Computed values

With r²SCAN, we obtain for nickel a DOS near E$_F$ (about ±0.4 eV) of 1.175 states/eV per atom, a degree of spin polarisation around E$_F$ of -75.33 % and a maximum atom-resolved spin moment of 0.810 Bohr magnetons. As measured, Ni (Fm-3m) has an ordered moment of 0.6 μB (fcc, for Ni, 0 K, neutron diffraction). With PBEsol, we obtain for MoCrN$_2$ in P-3m1 (remark: doubtful) a volume per atom of 9 Å³ per atom. Calculations on a 2D slab of ordered GaTe$_{0.5}$Se$_{0.5}$ (two layers, turned 180°, Te over a hollow) with rev-vdW-DF2 (remark: doubtful) yield an electron affinity of 4.9 eV. Calculations on TiFeSn in F-43m with r²SCAN (remark: doubtful) yield a magnetization M of 0.5 μ_B/atom. With HSE06, we obtain for ordered W$_{0.5}$Mo$_{0.5}$STe in P3m1 a computed VBM–CBM gap of 0.9 eV. With LDA, we obtain for VScGe$_2$ in Pmn2$_1$ a computed VBM–CBM gap of 0.0 eV. Calculations on a 2D slab of WSSe with vdW-DF (remark: doubtful) yield a VBM depth below vacuum of 6.0 eV. With LAK, we obtain for Ni$_2$PdFe in Pmm2 a magnetization M of 1.3 μ_B/atom. Calculations on a 2D slab of ordered InSe$_{0.5}$S$_{0.5}$ (two layers, turned 180°, Se over In) with HSE06@PBE (remark: doubtful) yield an electron affinity of 4.6 eV. With r²SCAN, we obtain for ordered Ga$_{0.75}$Al$_{0.25}$P$_{0.5}$As$_{0.5}$ in Cm a volume per atom of 22 Å³ per atom. Calculations on a 2D slab of molybdenum ditelluride (two layers, turned 180°, Te over Mo) with rev-vdW-DF2 yield an electron affinity of 4.1 eV. Calculations on ordered Sn$_{0.5}$Ge$_{0.5}$S$_{0.75}$SeTe$_{0.25}$ in P3m1 (4 + 4 superlattice) with LDA yield a DOS near E$_F$ (about ±0.4 eV) of 0.297 states/eV per atom. With PBE, we obtain for Ni$_2$Pd$_2$Co$_2$FeMn in Pmmm (1 + 1 superlattice) a volume per atom of 13 Å³ per atom. With PBE+D3(BJ), we obtain for a sheet of In2S3 (two layers, turned 180°, S over S) an electron affinity of 5.8 eV. With PBEsol, we obtain for Ti$_2$NbZrGe$_4$ in P2/m (2 + 2 superlattice) an E$_f$ of -0.5 eV/atom. With r²SCAN, we obtain for ordered Na$_{0.5}$Li$_{0.5}$BiTe$_2$ in Pmma (2 + 2 superlattice) (remark: doubtful: differences from other cells or methods may come from unequal k-meshes, smearings or other settings) a volume per atom of 31 Å³ per atom. Calculations on ordered Al$_{0.25}$In$_{0.25}$Ga$_{0.5}$Sb in P222$_1$ (2 + 2 superlattice) with r²SCAN yield a volume per atom of 25 Å³ per atom. With RPBE, we obtain for ordered Ti$_2$Al$_{0.5}$Ga$_{0.5}$C in P-3m1 (2 + 2 superlattice) (remark: doubtful: it includes the strain energy of another functional's geometry) an E$_f$ of -0.7 eV/atom. Calculations on SnInCuAg$_5$ in Pmm2 (1 + 1 superlattice) with rSCAN yield a DOS near E$_F$ (about ±0.4 eV) of 0.277 states/eV per atom. With PET-OMAD-S (machine-learned potential), we obtain for HgCdMgTe$_3$ in Imm2 a volume per atom of 34 Å³ per atom. With PBEsol, we obtain for ordered Al$_{0.5}$Ga$_{0.5}$P$_{0.5}$As$_{0.25}$Sb$_{0.25}$ in C2 (1 + 1 superlattice) a volume per atom of 23 Å³ per atom. Calculations on a 2D slab of MoSTe (two layers, parallel, Te over a hollow) with LDA (remark: doubtful: the gap is so narrow that the bands may be crossed or inverted) yield a computed lowest direct band-gap energy E$_{dir}$ of 0.554 eV. Calculations on a 2D slab of BiSnSbTe$_4$ (two layers, parallel, Te over Bi) with r2SCAN+rVV10 (remark: doubtful) yield an electron affinity of 4.5 eV. With PBE, we obtain for ordered ZnSe$_{0.5}$S$_{0.5}$ in P3m1 (4 + 4 superlattice) an average electron effective mass of 0.13 m₀. With rSCAN, we obtain for a 2D slab of CrPI (two layers, parallel, P over a hollow) a magnetization M of 0.7 μ_B/atom. Calculations on CsSnClIBr in Pmmm (2 + 2 superlattice) with HSE06@PBE yield a computed VBM–CBM gap of 1.9 eV. Calculations on 4H-zinc selenide with WC yield a computed VBM–CBM gap of 1.0 eV. In experiments on ZnSe (zincblende, F-43m), the band gap is 2.7 eV (298 K). Calculations on tetragonal BaO2 in I4/mmm with PBE yield an elastic stiffness constant C$_{33}$ of 107.4 GPa, an elastic stiffness constant C$_{44}$ of 28.60 GPa, a Poisson's ratio (Hill) of 0.280, a longitudinal acoustic velocity (polycrystalline average) of 4.539 km/s, a polycrystalline transverse sound velocity of 2.509 km/s and a θ$_D$ from elastic constants of 323.8 K. With revPBE, we obtain for InTaS$_2$ in P-6m2 an E$_f$ of -0.8 eV/atom. Calculations on MoHfCN in P3m1 (3 + 3 superlattice) with optB88-vdW yield a computed VBM–CBM gap of 0.0 eV. With PBEsol, we obtain for GaAlInN$_2$Sb in Cm (2 + 2 superlattice) an average distance from Ga to its 3 nearest neighbors of 1.922 Å and an average distance from Al to its 3 nearest neighbors of 1.868 Å. Calculations on rutile SnO2 in P42/mnm with LDA yield a volume per atom of 12 Å³ per atom. As measured, SnO2 (P42/mnm) has a volume of 11.91 Å³/atom (diffraction).